DFT results

Compound; Space group; Case; Functional; Result; measured
β-TiCu3; -; -1% uniaxial strain along [100]; r²SCAN; "lattice constant a 4.228 Å; lattice constant b 5.406 Å; lattice constant c 4.388 Å; density 7.899 g/cm³; mean distance to the nearest neighbour 2.520 Å; shortest distance from Ti to its first shell of neighbours 2.560 Å"; -
Li2CaMgBr4Cl2; P1, #1; +1% uniaxial strain along [010]; r²SCAN; "lattice constant a 6.693 Å; lattice constant b 6.870 Å; lattice constant c 7.338 Å; density 3.130 g/cm³; mean distance to the nearest neighbour 2.559 Å; shortest distance from Ca to its first shell of neighbours 2.704 Å"; -
TaNb2Mn3; P4/mmm; -; r²SCAN; "lattice constant a 3.049 Å; lattice constant c 9.145 Å; density 10.38 g/cm³; mean distance to the nearest neighbour 2.640 Å"; -
Al5PBi2Sb2; R3m, #160; +0.8% biaxial strain in the (0001) plane; r²SCAN; "lattice constant a 4.355 Å; lattice constant c 52.81 Å; density 4.752 g/cm³; mean distance to the nearest neighbour 2.610 Å; shortest distance from Bi to its first shell of neighbours 2.702 Å; longest distance from Bi to its first shell of neighbours 2.742 Å"; -
Ru2Rh4In5Ga; I4mm; +1% uniaxial strain along [110]; r²SCAN; "lattice constant a 4.506 Å; lattice constant c 18.91 Å; density 10.88 g/cm³; mean distance to the nearest neighbour 2.719 Å; shortest distance from Ga to its first shell of neighbours 2.650 Å; longest distance from Ga to its first shell of neighbours 3.210 Å"; -
thortveitite (Sc2Si2O7); C2/m; -0.5% uniaxial strain along [001]; r²SCAN; "lattice constant a 6.521 Å; lattice constant b 8.517 Å; lattice constant c 4.665 Å; density 3.392 g/cm³; mean distance to the nearest neighbour 1.708 Å; shortest distance from Si to its first shell of neighbours 1.610 Å"; "Sc2Si2O7 (C2/m): a = 6.503, b = 8.498, c = 4.682 Å (structure refinement, on the paper's own axes); unstrained Sc2Si2O7 (thortveitite, C2/m): density 3.3 g/cm³"
Ga2AlPAs2; I-4m2; at 1 GPa; r²SCAN; "lattice constant a 3.943 Å; lattice constant c 16.71 Å; density 4.437 g/cm³; mean distance to the nearest neighbour 2.404 Å; shortest distance from Al to its first shell of neighbours 2.431 Å; longest distance from Al to its first shell of neighbours 2.431 Å"; -
MgLa2SiO6; I4/m, #87; -2.4% biaxial strain in the (001) plane; r²SCAN; "lattice constant a 5.246 Å; lattice constant c 7.790 Å; density 6.603 g/cm³; mean distance to the nearest neighbour 1.950 Å; shortest distance from Si to its first shell of neighbours 1.761 Å; longest distance from Si to its first shell of neighbours 1.827 Å"; -
In3AlN4; R3m; -; r²SCAN; "lattice constant a 3.418 Å; lattice constant c 33.84 Å; density 6.218 g/cm³; mean distance to the nearest neighbour 2.052 Å"; -
SbF3; Ama2, #40; -; HSE06+D3; "lattice constant a 7.066 Å; lattice constant b 7.455 Å; density 4.495 g/cm³; mean distance to the nearest neighbour 1.967 Å"; a = 7.26, b = 7.46, c = 4.95 Å (diffraction, on the paper's own axes), density 4.385 g/cm³ (298 K)
hexagonal WC; P-6m2, #187; -; r²SCAN; "lattice constant a 2.912 Å; lattice constant c 2.836 Å; density 15.62 g/cm³; mean distance to the nearest neighbour 2.199 Å; shortest distance from W to its first shell of neighbours 2.199 Å; longest distance from W to its first shell of neighbours 2.199 Å"; a = 2.905, c = 2.838 Å (powder, X-ray diffraction at 1 bar), density 15.7 g/cm³ (simple hexagonal)
Cu2Al2SeSTe2; C2, #5; +1.5% uniaxial strain along [010]; r²SCAN; "lattice constant a 12.62 Å; lattice constant b 5.849 Å; lattice constant c 5.729 Å; density 4.811 g/cm³; mean distance to the nearest neighbour 2.394 Å; shortest distance from Te to its first shell of neighbours 2.568 Å"; -